Q: What does DFT-PBEsol give for K2AgMnBr6 (C2/m) (spins alternating (010) planes)?
A: The V/N is 28.8 Å3/atom.

Task: estimate the r2SCAN+rVV10 result for a sheet of ReSeTe.
Answer: work function Φ 4.45 eV

Q: What does mBEEF give for SrOsFeO₆ (No. 162) (remark: not the ground state)?
A: The net spin moment is 0.31 Bohr magnetons per atom.

Task: estimate the DFT-PBEsol result for TaW3Mo4Ru4Pt4 (Immm) (-1.5% biaxial strain in the (001) plane).
Answer: DOS within ~0.4 eV of E_F 0.649 states/eV per atom and mean biaxial stress (tension positive) -8.073 GPa

Task: estimate the BLYP result for BaCaIr₃Rh (No. 166) (remark: doubtful: it includes the strain energy of another functional's geometry).
Answer: formation energy -0.35 eV atom⁻¹

Q: What does r2SCAN+D3(BJ) give for C₂H₃CuClN (No. 11)?
A: The formation energy is -0.14 eV atom⁻¹.

Task: estimate the DFT-r2SCAN result for CuS₂C₂O₆F₆ (No. 2).
Answer: calculated E_g 0.90 eV

Task: estimate the DFT-r2SCAN result for YFeO₃ (YFO) (No. 99) (remark: not the ground state).
Answer: formation energy -2.63 eV atom⁻¹

Q: What does vdW-DF-cx give for Lu2Si2O7 (C2/m)?
A: The calculated E_g is 4.72 eV.
In experiments on it, the optical gap is 7.15 eV (10 K, exciton peak in synchrotron VUV luminescence excitation).

Task: estimate the DFT-PBEsol result for Pb2ZnS2Se (Cmc21) (-1.5% biaxial strain in the (001) plane).
Answer: calculated direct gap E_g,dir 1.246 eV

Q: What does DD-r2SCANH give for Zn₂HgSe₃ (No. 1) (on the lattice of Zn2HgS3)?
A: The calculated E_g is 1.48 eV.

Task: estimate the DFT-r2SCAN result for AuCu3-type uranium trialuminide (remark: not the ground state; doubtful).
Answer: mean carrier speed at the Fermi energy 3.959 10⁵ m/s

Q: What does DFT-HSE06 give for BaTiIrGa (No. 216)?
A: The calculated density is 9.664 g/cc, the mean nearest-neighbor separation is 2.922 Å, the cell length a is 6.748 Å and the mean Ba-site bond distance (CN = 8) is 2.922 Å.

Q: What does DFT-r2SCAN give for Mg₃Y₃PtCu₂ (No. 189)?
A: The cell length a is 7.349 Å, the c is 4.122 Å, the calculated density is 5.700 g/cc, the mean nearest-neighbor separation is 2.843 Å, the shortest bond length from Mg to its first coordination sphere is 2.724 Å and the distance from magnesium to the furthest atom in its first coordination sphere is 3.328 Å.

Q: What does DFT-PBEsol give for C14 TiCr₂ (-2% biaxial strain in the (0001) plane)?
A: The calculated E_g is 0.00 eV.

Task: estimate the SevenNet-l3i5 (machine-learned potential) result for Pt₄FeZn₃ (No. 139).
Answer: softest optical mode frequency at q = 0 (negative if unstable) 56.86 cm-1

Q: What does DFT-r2SCAN give for Hf₃Sc₃Ru₄Ir₂ (No. 123)?
A: The calculated density is 12.12 g/cc, the mean nearest-neighbor separation is 2.771 Å, the cell length a is 4.550 Å, the c is 9.661 Å and the mean Sc-site bond distance (CN = 8) is 2.787 Å.

Task: estimate the M11 result for Cd₄ZnSTeSe₃ (No. 5) (+0.8% uniaxial strain along [010]).
Answer: calculated E_g 6.50 eV

Q: What does DFT-PBEsol give for MgYAu₂ (No. 123)?
A: The calculated E_g is 0.00 eV.

Q: What does SevenNet-0 (machine-learned potential) give for ordered Sn₂.₅Si₀.₅Pb₂ (No. 8)?
A: The bulk modulus B is 33 GPa.

Q: What does rev-vdW-DF2 give for VAu₄ (No. 12)?
A: The net spin moment is 0.00 Bohr magnetons per atom.
Experiment gives VAu4 (Ni4Mo type, I4/m) a saturation moment per atom of 0.184 μB.

Q: What does DFT-PBEsol give for Ni₄Cu₃Ag₂ (No. 44)?
A: The formation energy is 0.15 eV atom⁻¹.

Task: estimate the AM05 result for Li₂AgF₃ (No. 164).
Answer: V/N 10.3 Å3/atom

Task: estimate the DFT-PBEsol result for HfZrTi2Ni2Ru2 (P-4m2).
Answer: calculated density 9.453 g/cc, mean nearest-neighbor separation 2.683 Å, cell length a 4.403 Å, c 6.207 Å and mean Ni-site bond distance (CN = 8) 2.694 Å

Q: What does revTPSS give for ZrFe₆P₄ (No. 187)?
A: The DOS within ~0.4 eV of E_F is 0.650 states/eV per atom.

Task: estimate the DFT-r2SCAN result for Mo₃Al (No. 225) (on the lattice of Fe3Al).
Answer: DOS within ~0.2 eV of E_F 0.537 states/eV per atom and mean carrier speed at the Fermi energy 6.195 10⁵ m/s

Task: estimate the PET-OMat-S (machine-learned potential) result for Cr₃NiAl₄ (No. 123).
Answer: softest optical mode frequency at q = 0 (negative if unstable) 121.5 cm-1

Q: What does PET-OMat-S (machine-learned potential) give for Mg₃STe₂ (No. 44)?
A: The bulk modulus B is 40 GPa.

Task: estimate the PBEsol+D3 result for ordered Mg₀.₅Cd₀.₅Se (No. 156).
Answer: formation energy -0.86 eV atom⁻¹

Q: What does DFT-r2SCAN give for K₂Mg₂SbBi (No. 51)?
A: The energy difference ΔE with respect to the P4mm ordered configuration is -0.231 meV atom⁻¹.

Task: estimate the DFT (LDA) result for GeSe (P63/mmc) (-2.4% biaxial strain in the (10-10) plane).
Answer: DOS within ~0.2 eV of E_F 0.251 states/eV per atom, mean carrier speed at the Fermi energy 5.210 10⁵ m/s, strain energy 8.781 meV atom⁻¹ and mean biaxial stress (tension positive) -2.890 GPa

Q: What does DFT-HSE06 give for Mg4CuGa (I422) (at 2 GPa)?
A: The DOS within ~0.2 eV of E_F is 0.318 states/eV per atom.